C6H22BiCl6N3O (P-1): theory against experiment

Volume
- calculated, r2SCAN+rVV10: 10.84 Å³/atom
- experiment: 11.29 Å³/atom (296 K, diffraction)